According to MACE-MPA-0 (machine-learned potential), rutile SnO2 in P42/mnm has a ΔE (vs. Fd3̄m phase) of -199.0 meV per atom. At the PBEsol level, rhombohedral Sr₂La₂ZnW₂O₁₂ in R3̄m shows an average electron effective mass of 1.66 m0. At the r2SCAN level, rhombohedral AuVS₂ in R3̄m (P = 5 GPa) shows a density of states N(E) averaged over approximately E_F ± 0.2 eV of 0.448 states/eV per atom and a Fermi-surface average of v_F of 3.726 10⁵ m/s. According to MS-B86bl, Mn5Ru in P-62m has a formation energy from the elements of 0.21 eV atom⁻¹. At the MS2 level, rhombohedral LaCoO₃ (-0.5% (0001) biaxial strain) shows a calculated E_gap of 1.00 eV. When unstrained LaCoO3 (rhombohedral distorted perovskite, R-3c) is measured, the band gap is 0.6 eV. At the BEEF-vdW level, tetragonal Hf₅Pt₃ in P4/mmm shows a formation energy from the elements of -0.78 eV atom⁻¹. According to PBEsol, monoclinic FeCo₃Pt in P2₁/m (-1.5% (001) biaxial strain) has a net spin moment of 1.58 μ_B/atom. According to PBEsol, r-TiAl₂ has a cell volume per atom of 15.6 Å³/atom. In the lab, TiAl2 (Cmmm) shows a volume of 16.09 Å³/atom (diffraction).